First-principles data

optB86b-vdW run on Ge2As2Te5 in P-3m1 finished: density = 6.29 g/cm³, energy above competing phases = 6 meV/atom [experimental value: density 6.3 g/cm³ (trigonal, X-ray density)]
r2SCAN meta-GGA run on alpha-PbO2-type GeO2 finished: formation energy = -1.78 eV per atom [experimental value: GeO2 (phase not stated): formation enthalpy -580 kJ/mol (298 K)]
r2SCAN meta-GGA run on KClO4 in Pnma finished: bulk modulus = 22 GPa [experimental value: bulk modulus 19.3 GPa]
r2SCAN+rVV10 run on ordered W0.25Mo0.75Se2 in P-6m2, no. 187 finished: net magnetic moment = 0.00 μB per atom
HSE06 hybrid DFT run on Ag2NiCl4 in Imma, no. 74 finished: formation energy = -0.86 eV per atom
r2SCAN meta-GGA run on CuGa3P2Se2 in C2, no. 5 finished: shear modulus = 42 GPa, Young's modulus = 107 GPa
HSE06 hybrid DFT run on Sc2TeO6 in P321 finished: theoretical band gap = 4.96 eV
G0W0 with spin-orbit coupling run on Bi2OSe2 in P4/nmm finished: theoretical band gap = 0.66 eV
r2SCAN meta-GGA run on Mn4Sb3As in P-6m2 finished: mean linear thermal expansion at 300 K in the full quasi-harmonic approximation by r2SCAN = 21.7 10⁻⁶/K, share of the positive part of the expansion at 300 K that modes with a negative Grüneisen parameter cancel, by r2SCAN = 0.00 %
r2SCAN meta-GGA run on Y3Pt in Pnma, no. 62, non-spin-polarized finished: formation energy = -0.75 eV per atom
HSE06 hybrid DFT run on NaBC in P63/mmc, no. 194 finished: theoretical band gap = 1.81 eV
r2SCAN+rVV10 run on Ca2Zn(PO4)2·2H2O(001) in P-1, no. 2 finished: surface energy = 0.56 J/m²
r2SCAN meta-GGA run on ZrTa3C4 in R-3m, no. 166 finished: shear modulus = 221 GPa, Young's modulus = 535 GPa
diffusion Monte Carlo on cohesion (with LDA's fixed nodes, against r2SCAN) run on Sr3SiO5 in I4/mcm finished: correction by diffusion Monte Carlo to the cohesive energy = -0.02 eV per atom
r2SCAN+rVV10 run on Al2VO5(110) in Cmcm, no. 63 finished: surface energy = 1.33 J/m²
r2SCAN meta-GGA run on SrMg4Au in Pmma, no. 51 finished: net magnetic moment = 0.00 μB per atom
r2SCAN meta-GGA run on MgNi4As2 in P42/mnm, no. 136 finished: theoretical band gap = 0.00 eV
r2SCAN meta-GGA run on LuTa7O19 in P-6c2, no. 188 finished: density = 8.75 g/cm³, energy above competing phases = 5 meV/atom, cohesive energy = 7.40 eV/atom
r2SCAN meta-GGA run on WRu3 in P-6m2 finished: density = 14.31 g/cm³, energy above competing phases = 131 meV/atom, cohesive energy = 6.63 eV/atom, states at Fermi level = 0.98 per eV per atom
r2SCAN+U+rVV10 run on CuSiO3 in Pmma, no. 51 (remark: with a gain too small to trust) finished: period of the spin spiral = 16 Å, angle from collinear of the spiral's nearest spins that turn = 64 °, twist of the spin spiral = 227 ° per nm
r2SCAN meta-GGA run on Cd2ZnSe3 in Cmc21, no. 36 finished: theoretical band gap = 1.30 eV [experimental value: Cd2ZnSe3 (alloy, P63mc): band gap 1.99 eV (295 K, photoluminescence)]
r2SCAN meta-GGA run on MnFe4Ga in P-3m1, (01-11) surface finished: surface energy = 2.20 J/m²
r2SCAN meta-GGA run on Li4RuH5 in I4/m, (110) surface finished: surface energy = 0.56 J/m²
r2SCAN meta-GGA run on MnPd3O8 in P2/m, no. 10 (remark: the magnetic order is undecided) finished: net magnetic moment = 0.00 μB per atom